compound & space group & system & measured & method & remark & mean atomic volume [Å³/atom] \\
\hline
GeSnO$_4$ & P321 & - & - & MACE-MPA-0 (machine-learned potential) & - & 21.2 \\
TiNbC$_2$ (titanium niobium carbide) & P4/mmm & - & - & PET-OMAD-S (machine-learned potential) & - & 10.5 \\
L12 FePd$_3$ & - & - & - & revPBE & - & 15.0 \\
RuNi$_3$Ge$_4$ (ruthenium nickel germanide) & Pm & +1.2% uniaxial strain along [001] & - & DFT (PBEsol) & - & 13.6 \\
Cs$_2$Al$_2$SO$_3$ & R$\bar{3}$m & - & - & DFT (PBE) & - & 21.1 \\
Cs$_4$ZrSnI$_{12}$ (cesium zirconium tin iodide) & R$\bar{3}$m & +0.75% biaxial strain in the (11-20) plane & - & PET-MAD-S 1.6+D3(BJ) (machine-learned potential) & - & 43.4 \\
AlB$_3$N$_4$ & P$\bar{6}$m2 & - & - & SevenNet-l3i5+D3(BJ) (machine-learned potential) & doubtful: it relaxed to a cell whose proportions differ from the given one's by over 8% & 11.7 \\
Ni$_4$AuCuSn$_2$ intermetallic & R$\bar{3}$m & -3.6% biaxial strain in the (10-10) plane & - & PET-OMat-S (machine-learned potential) & - & 13.9 \\
Cd$_2$ZnTe$_3$ (cadmium zinc telluride) & I$\bar{4}$m2 & - & - & PBE+D3(BJ) & - & 32.3 \\
CdSnHg$_2$Se$_4$ (cadmium tin mercury selenide) & Pmmm & - & - & DFT (PBEsol) & - & 23.5 \\
Cu$_2$MnSn intermetallic & Ama2 & +0.5% uniaxial strain along [100] & unstrained Cu2MnSn (Fm-3m): volume 14.72 Å³/atom (diffraction) & PET-OMat-S (machine-learned potential) & not the ground state & 14.9 \\
In$_3$NP$_2$ & P3m1 & - & - & DFT (PBEsol) & - & 21.9 \\